Computed values

SbSeBr [P63mc] by DFT-LDA -> volume 27.8 Å³/atom
GaAl3N2P2 [P3m1], +4.5% biaxial strain in the (0001) plane by DFT (PBEsol) -> energy relative to the unstrained cell 34.56 meV/atom, mean in-plane stress, positive in tension 7.285 GPa
Sr2SnO2SeS [Cm] by DFT (PBEsol) -> longitudinal speed of sound in a polycrystal 4.370 km/s, transverse speed of sound in a polycrystal 2.369 km/s, elastic Debye temperature 288.4 K
Be2ZnHgSe4 [I-4] by DFT (r2SCAN) -> electron effective mass 0.19 m_e
CaSc2Ni3 [P4/mmm] by PET-OMat-S (machine-learned potential) -> formation energy -0.35 eV/atom
Rh3Pt3Au2Zn4 [I4/mmm] by hybrid DFT (HSE06) -> formation energy -0.38 eV/atom
MgCd5S2Te4 [P3m1], at 6 GPa by DFT (PBEsol) (remark: without LO-TO splitting) -> highest zone-center phonon 407 cm-1
NaBi2TaO6 [R3], +1.5% biaxial strain in the (10-10) plane by DFT (r2SCAN) -> theoretical band gap 3.49 eV
BaMgAu2In2 [P-3m1] by r2SCAN+SOC -> formation energy -0.62 eV/atom
rhombohedral MoS2, at 1 GPa by DFT-LDA -> volume 16.6 Å³/atom [measured: MoS2 (R3m) at ambient pressure: volume = 17.68 Å³/atom (diffraction)]
AgGa2Ge5 [Fmmm] by hybrid DFT (HSE06) (remark: doubtful: it relaxed to a cell whose proportions differ from the given one's by over 8%) -> formation energy 0.32 eV/atom
SrPdAuSi2 [I-4m2], -1.2% uniaxial strain along [110] by vdW-DF2 -> volume 21.2 Å³/atom
Na2GeSeTe [P21/m] by hybrid DFT (HSE06) -> theoretical smallest direct gap 1.594 eV
Al2SnSe [I-42d], +3% biaxial strain in the (110) plane by DFT (r2SCAN) -> energy relative to the unstrained cell 16.09 meV/atom, mean in-plane stress, positive in tension 3.065 GPa
ZnAsP [I212121] by vdW-DF3-opt2 -> electron effective mass 0.21 m_e
La2Co4ZnGe3 [P-4m2] by TPSS -> density of states within about 0.2 eV of the Fermi level 0.944 states/eV per atom
InSnF5 [Immm], -1.5% biaxial strain in the (001) plane by DFT (r2SCAN) -> lattice constant a 4.059 Å, lattice constant b 7.555 Å, lattice constant c 9.124 Å, density 3.899 g/cm³, mean distance to the nearest neighbour 2.054 Å, shortest distance from F to its first shell of neighbours 1.937 Å
LaRu2Zn2C [P4/mmm] by r2SCAN-L -> density of states within about 0.2 eV of the Fermi level 0.506 states/eV per atom
Cd2HgCu2S5 [R3m] by DFT (r2SCAN) -> volume 21.9 Å³/atom
NbNi3Si4 [R3] by TM (remark: doubtful: it includes the strain energy of another functional's geometry) -> formation energy -0.47 eV/atom
NbMoCN [P-6m2] by DFT (r2SCAN) -> volume 10.7 Å³/atom
SnSi3 [Cmcm], -1% biaxial strain in the (001) plane by GFN1-xTB (tight binding) -> energy relative to the unstrained cell 2.038 meV/atom, mean in-plane stress, positive in tension -1.432 GPa
In3Ga4P6As [R3m] by SCAN -> theoretical smallest direct gap 0.956 eV
CdZn4S3Te2 [R3m], at 1 GPa by hybrid DFT (HSE06) (remark: without LO-TO splitting) -> highest zone-center phonon 337 cm-1